{"compound": "AuClI₂K₄", "space_group": "P1̄, no. 2", "method": "DFT-r2SCAN", "volume [Å³/atom]": 40}
{"compound": "Cu2GaFeO4", "space_group": "P-6m2", "method": "DFT-HSE06", "volume [Å³/atom]": 11}
{"compound": "ordered Hf₂In₀.₅Ga₀.₅", "space_group": "Cmmm, no. 65", "method": "GAM", "volume [Å³/atom]": 21}
{"compound": "As₈Mo₃Ti", "space_group": "Pm, no. 6", "method": "PET-MAD-S 1.6 (machine-learned potential)", "volume [Å³/atom]": 17}
{"compound": "SiCl3At", "space_group": "Pmn21", "method": "HSE06+D3", "volume [Å³/atom]": 38}
{"compound": "LiPtTaZn", "space_group": "F4̄3m, no. 216", "method": "DFT-r2SCAN", "volume [Å³/atom]": 14}
{"compound": "pyrochlore O₇Pb₂Ta₂", "space_group": "Fd3̄m, no. 227", "method": "DFT-HSE06", "volume [Å³/atom]": 14}
{"compound": "CoTa₂", "space_group": "I4/mcm, no. 140", "system": "biaxial ε∥ = +1%, (110) plane", "method": "DFT-PBEsol", "volume [Å³/atom]": 15, "measured": "unstrained CoTa2 (I4/mcm): volume 15.49 Å³/atom (diffraction)"}
{"compound": "ordered Mg₀.₈Zn₀.₂Se₀.₂Te₀.₈", "space_group": "Cm, no. 8", "system": "biaxial ε∥ = +0.75%, (001) plane", "method": "DFT-PBEsol", "volume [Å³/atom]": 31}
{"compound": "Cu2MnSiS3Se", "space_group": "Cm", "method": "DFT-PBEsol", "volume [Å³/atom]": 19}
{"compound": "Ag₂HgSe₄Sn", "space_group": "Pmn2₁, no. 31", "system": "under uniaxial strain of -1% in the [001] direction", "method": "MACE-MPA-0 (machine-learned potential)", "volume [Å³/atom]": 29, "measured": "unstrained Ag2HgSe4Sn (Pmn21): volume 27.13 Å³/atom (diffraction)"}
{"compound": "SrIr2SiGe", "space_group": "I4mm", "method": "DFT-HSE06", "volume [Å³/atom]": 18}
{"compound": "C₈H₁₄O₄", "space_group": "P1, no. 1", "method": "rVV10", "volume [Å³/atom]": 8, "measured": "volume 8.53 Å³/atom (296 K, diffraction)"}
{"compound": "HfSe₆TiV", "space_group": "Cm, no. 8", "system": "under uniaxial strain of -3% in the [010] direction", "method": "rev-vdW-DF2", "volume [Å³/atom]": 22}
{"compound": "As₂Se₃", "space_group": "C2/m, no. 12", "system": "under uniaxial strain of -1% in the [010] direction", "method": "rev-vdW-DF2", "volume [Å³/atom]": 24, "measured": "unstrained As2Se3 (C2/m): volume 23.13 Å³/atom (diffraction)"}
{"compound": "CrS₄Zn₂", "space_group": "Ama2, no. 40", "method": "rev-vdW-DF2", "volume [Å³/atom]": 21}